{"formula": "WMoTe4 (tungsten molybdenum telluride)", "sg": "P-6m2, No. 187", "xc": "HSEsol", "calculated band gap [eV]": 1.15}
{"formula": "elemental silver", "sg": "Fm-3m, No. 225", "case": "pressurized to 2.5 GPa", "xc": "PBE", "calculated band gap [eV]": 0.00, "measured": "Ag (Fm-3m) at ambient pressure: band gap 0 eV (a metal, no gap)"}
{"formula": "ScInO3 (scandium indium oxide)", "sg": "R32, No. 155", "xc": "PBE", "calculated band gap [eV]": 2.59}
{"formula": "K2CuBiCl6", "sg": "Fm-3m", "xc": "PBEsol+D3(BJ)", "calculated band gap [eV]": 0.85}
{"formula": "AlB2N3", "sg": "Fmm2", "case": "at 2 GPa", "xc": "PBE0@PBE", "calculated band gap [eV]": 4.54}
{"formula": "Pb2ZrHfO6 (lead zirconium hafnium oxide)", "sg": "P4/mmm, No. 123", "case": "in the Pb2ZrTiO6 lattice", "xc": "PBEsol", "calculated band gap [eV]": 2.33}
{"formula": "ScInAlGaO6", "sg": "R3", "xc": "HSE06", "calculated band gap [eV]": 4.82}
{"formula": "Ca2NI", "sg": "R-3m", "case": "-2% uniaxial strain along [11-20]", "xc": "PBEsol", "calculated band gap [eV]": 2.05}